Simulation summary

Within r2SCAN shifted to the HSE06 gap, BaSeF6 in R-3m, no. 166 is found to have a refractive index at long wavelengths of 1.69, an electronic permittivity of 2.85, a refractive index at 589 nm of 1.72, a birefringence at long wavelengths of 0.011, a birefringence at 589 nm of 0.006 and a Abbe number of 32.
LiMnF5 in Pmmn, no. 59 was studied in r2SCAN+U shifted to the HSE06 gap, where its refractive index at long wavelengths equals 1.59, its electronic permittivity equals 2.54, its refractive index at 589 nm equals 1.62, its birefringence at long wavelengths equals 0.096, its birefringence at 589 nm equals 0.101 and its Abbe number equals 28.
La3AcCu2O8 in P4mm was studied in r2SCAN shifted to the HSE06 gap, where its refractive index at long wavelengths equals 2.28, its electronic permittivity equals 5.22, its refractive index at 589 nm equals 2.52, its birefringence at long wavelengths equals 0.428, its birefringence at 589 nm equals 0.693 and its onset of direct absorption at 1 per μm equals 2.65 eV.
Within r2SCAN+rVV10 shifted to the HSE06 gap, Cs2NaLuBi2 in Ibam is found to have a refractive index at long wavelengths of 2.65, an electronic permittivity of 7.01, a refractive index at 589 nm of 3.53, a birefringence at long wavelengths of 0.161, a birefringence at 589 nm of 0.933 and an onset of direct absorption at 1 per μm of 2.02 eV.
Within r2SCAN+rVV10 shifted to the HSE06 gap, Tl2DyBiS4 in P2/m, no. 10 is found to have a refractive index at long wavelengths of 3.04, an electronic permittivity of 9.26, a refractive index at 589 nm of 3.59, a birefringence at long wavelengths of 0.083, a birefringence at 589 nm of 0.225 and an onset of direct absorption at 1 per μm of 1.93 eV.
Within r2SCAN+U shifted to the HSE06 gap, Li2FeIn(P2O7)2 in P1, no. 1 is found to have a refractive index at long wavelengths of 1.64, an electronic permittivity of 2.69, a refractive index at 589 nm of 1.66, a birefringence at long wavelengths of 0.027, a birefringence at 589 nm of 0.031 and a Abbe number of 40.
MgP4 in P4_12_12, no. 92 was studied in r2SCAN shifted to the HSE06 gap, where its refractive index at long wavelengths equals 3.00, its electronic permittivity equals 8.98, its refractive index at 589 nm equals 3.46, its birefringence at long wavelengths equals 0.035, its birefringence at 589 nm equals 0.000 and its onset of direct absorption at 1 per μm equals 2.14 eV.
Tl2GeS3 in P-1 was studied in r2SCAN+rVV10 shifted to the HSE06 gap, where its refractive index at long wavelengths equals 2.64, its electronic permittivity equals 6.95, its refractive index at 589 nm equals 2.90, its birefringence at long wavelengths equals 0.197, its birefringence at 589 nm equals 0.284 and its onset of direct absorption at 1 per μm equals 2.58 eV.
Within r2SCAN+rVV10 shifted to the HSE06 gap, C2H3Cl3 in Pnma, no. 62 is found to have a refractive index at long wavelengths of 1.66, an electronic permittivity of 2.75, a refractive index at 589 nm of 1.68, a birefringence at long wavelengths of 0.099, a birefringence at 589 nm of 0.106 and a Abbe number of 53.
Within r2SCAN+rVV10 shifted to the HSE06 gap, C5H5NO3S in P21/c is found to have a refractive index at long wavelengths of 1.76, an electronic permittivity of 3.11, a refractive index at 589 nm of 1.80, a birefringence at long wavelengths of 0.228, a birefringence at 589 nm of 0.252 and a Abbe number of 29.
Within r2SCAN+rVV10 shifted to the HSE06 gap, BeSeO4·4H2O in Cmce, no. 64 is found to have a refractive index at long wavelengths of 1.51, an electronic permittivity of 2.29, a refractive index at 589 nm of 1.52, a birefringence at long wavelengths of 0.027, a birefringence at 589 nm of 0.027 and a Abbe number of 66. When BeSeO4(H2O)4 (orthorhombic) is measured, the refractive index is 1.5027 (single crystal, at 589 nm, greatest principal value).
Sr2CeCrO6 in P2_1/c, no. 14 was studied in r2SCAN+U shifted to the HSE06 gap, where its refractive index at long wavelengths equals 2.20, its electronic permittivity equals 4.85, its refractive index at 589 nm equals 2.34, its birefringence at long wavelengths equals 0.084, its birefringence at 589 nm equals 0.136 and its onset of direct absorption at 1 per μm equals 2.76 eV.
Within r2SCAN shifted to the HSE06 gap + spin-orbit coupling, MgPbAt4 in C2/m, no. 12 is found to have a refractive index at long wavelengths of 2.71, an electronic permittivity of 7.35, a refractive index at 589 nm of 3.39, a birefringence at long wavelengths of 0.199, a birefringence at 589 nm of 0.336 and an onset of direct absorption at 1 per μm of 1.76 eV.
Within r2SCAN+rVV10 shifted to the HSE06 gap, C14H10BrNO2 in Cc, no. 9 is found to have a refractive index at long wavelengths of 1.79, an electronic permittivity of 3.20, a refractive index at 589 nm of 1.84, a birefringence at long wavelengths of 0.258, a birefringence at 589 nm of 0.291 and a Abbe number of 22.
Within r2SCAN shifted to the HSE06 gap, SrMg2Hf2O7 in I4/mmm, no. 139 is found to have a refractive index at long wavelengths of 1.89, an electronic permittivity of 3.57, a refractive index at 589 nm of 1.92, a birefringence at long wavelengths of 0.014, a birefringence at 589 nm of 0.017 and a Abbe number of 46.
UO2 in Fm-3m, no. 225 was studied in r2SCAN+U shifted to the HSE06 gap, where its refractive index at long wavelengths equals 2.24, its electronic permittivity equals 5.03, its refractive index at 589 nm equals 2.36, its onset of direct absorption at 1 per μm equals 2.47 eV, its theoretical onset above band gap equals 0.00 eV and its onset of direct absorption at 10 per μm equals 3.17 eV. As measured, UO2 (Fm-3m) has a refractive index of 2.39 (at 589 nm) and an electronic permittivity of 5.1 (optical reflectivity).